DFT results

We ran r2SCAN meta-GGA on ordered Sn0.5Ge0.5Se2 in I-4 and found that its mean atomic volume is 30.4 Å^3/atom. When hexagonal lanthanum oxide in P-3m1 (+3% axial strain in the [11-20] direction) is calculated with optB88-vdW, the mean atomic volume is 16.6 Å^3/atom. In experiments on unstrained La2O3 (Ia-3), the volume is 18.62 Å³/atom (diffraction). When Tl2Ga2Se3Te in R3m ((0001)-plane biaxial strain: +2.4%) is calculated with rVV10 (remark: doubtful: the gap is so narrow that the bands may be crossed or inverted), the calculated Eg^dir is 0.247 eV. We ran PET-OMat-S (machine-learned potential) on AuCuSb2 in Amm2 (remark: without LO-TO splitting) and found that its top zone-centre optical mode is 164 cm⁻¹. When Cs2K2GaI5 in C2 is calculated with DFT (PBEsol) (remark: doubtful), the electron effective mass m* is 0.67 m0. We ran HSE06 hybrid DFT on ThTlInF6 in P-6 ((0001) biaxial strain, ε∥ = +3%, ε⊥ = 0) (remark: without LO-TO splitting) and found that its top zone-centre optical mode is 431 cm⁻¹. We ran DFT (PBEsol) on chalcopyrite silver indium selenide in I-42d and found that its mean atomic volume is 27.3 Å^3/atom. As measured, it has a volume of 27.27 Å³/atom (diffraction). When Sr2AlNbO6 in Fm-3m (+3% biaxial strain in the (111) plane) is calculated with DFT (PBEsol), the strain-induced change in total energy is 23.11 meV atom⁻¹ and the avg. in-plane stress (+ = tension) is 10.38 GPa. When Li2B2ZrO6 in R-3m is calculated with HSE06 hybrid DFT, the volumetric mass density is 3.019 g/cm³, the average nearest-neighbour interatomic distance is 1.577 Å, the unit-cell parameter a is 5.100 Å, the unit-cell parameter c is 16.32 Å and the ⟨d⟩ from the Li site to its 9 NNs is 2.617 Å. When CaPbSe2 in P4/mmm is calculated with r2SCAN meta-GGA, the lowest zone-center optical phonon frequency (negative if imaginary) is 51.65 cm⁻¹. When tantalum phosphide (TaP) in I41md is calculated with DFT (PBEsol), the mean atomic volume is 15.5 Å^3/atom. We ran MACE-MPA-0 (machine-learned potential) on Ir2AgAuSn8 in I4/mmm (remark: without LO-TO splitting) and found that its top zone-centre optical mode is 144 cm⁻¹. We ran r2SCAN meta-GGA on CuPbBi in F-43m and found that its formation energy per atom is 0.12 eV per atom. When Ti2AuC in R-3m is calculated with PBEsol+DMFT, the calculated VBM–CBM gap is 0.00 eV. When ordered Al1.5In0.5S3 in Cm ((001) biaxial strain, ε∥ = +3%, ε⊥ = 0) is calculated with r2SCAN meta-GGA, the strain-induced change in total energy is 11.46 meV atom⁻¹ and the avg. in-plane stress (+ = tension) is 2.257 GPa. When NaLa2TaS6 in P21/c is calculated with DFT (PBEsol), the electron effective mass m* is 0.69 m0. When indium monosulfide (InS) in P-6m2 is calculated with PBEsol+D3 (remark: doubtful: it includes the strain energy of another functional's geometry), the formation energy per atom is -0.61 eV per atom. As measured, InS (Pnnm) has a formation enthalpy of -138.1 kJ/mol (298.15 K). When CN in Pnnm (-0.5% axial strain in the [010] direction) is calculated with HSE06 hybrid DFT (remark: without LO-TO splitting), the top zone-centre optical mode is 1402 cm⁻¹. In experiments on unstrained CN (Pbca), the highest zone-centre phonon is 2340 cm⁻¹ (20 K, Raman spectroscopy). When MgZn7O8 in P3m1 (-3% biaxial strain in the (0001) plane) is calculated with rigid-ion Morse (force field), the mean atomic volume is 11.4 Å^3/atom. We ran PBEsol0 on La2CrMoO8 in C2 and found that its largest local magnetic moment (spin contribution) is 1.851 Bohr magnetons. When CuInSTe in I212121 is calculated with revM11, the calculated VBM–CBM gap is 5.14 eV. We ran MACE-MPA-0 (machine-learned potential) on Mg2HgZnTe4 in Pmm2 ((100)-plane biaxial strain: -0.8%) and found that its strain-induced change in total energy is 0.895 meV atom⁻¹ and its avg. in-plane stress (+ = tension) is -0.526 GPa. We ran r2SCAN+D3(BJ)-ATM on Ag2AlF5 in Immm (remark: doubtful) and found that its direction-averaged hole mass mh (harmonic mean) is 4.694 m0. We ran DFT (PBEsol) on RbYSTe in R3m (on the lattice of CsYSTe) and found that its εs is 14.5. When Cu2HfS3 in P21/m is calculated with DFT (PBEsol), the direction-averaged hole mass mh (harmonic mean) is 0.463 m0, the arithmetic mean of the Voigt and Reuss shear moduli is 28.65 GPa, the Young's modulus E in the Hill approximation is 73.94 GPa, the Poisson's ratio (Hill) is 0.291 and the polycrystalline P-wave velocity is 3.996 km s⁻¹. We ran r2SCAN meta-GGA on SnGeO4 in I-4m2 (at 5 GPa) and found that its mean atomic volume is 11.7 Å^3/atom. When ordered Ge0.25Sn0.625Si0.125 in Cmm2 ((001) biaxial strain, ε∥ = +3%, ε⊥ = 0) is calculated with SevenNet-0 (machine-learned potential) (remark: without LO-TO splitting), the top zone-centre optical mode is 297 cm⁻¹. When IrRhCdGa in F-43m is calculated with r2SCAN meta-GGA, the DOS within ~0.2 eV of EF is 0.290 states/eV per atom and the Fermi-surface average of vF is 7.879 10⁵ m/s. We ran MACE-MPA-0 (machine-learned potential) on SrCaAg2Au2Si4 in C222 and found that its lowest zone-center optical phonon frequency (negative if imaginary) is 57.59 cm⁻¹. We ran DFT (PBEsol) on Sc3ZrTi2Co6 in Cmmm and found that its calculated VBM–CBM gap is 0.00 eV. When V3Sn in P4/mmm is calculated with AM05, the formation energy per atom is -0.08 eV per atom. As measured, V3Sn (cubic, Pm-3n) has a formation enthalpy of -66.9 kJ/mol (298 K). We ran MEAM (force field) on L12 TiCo3 in Pm-3m ((110)-plane biaxial strain: +2.4%) and found that its lowest zone-center optical phonon frequency (negative if imaginary) is 161.2 cm⁻¹.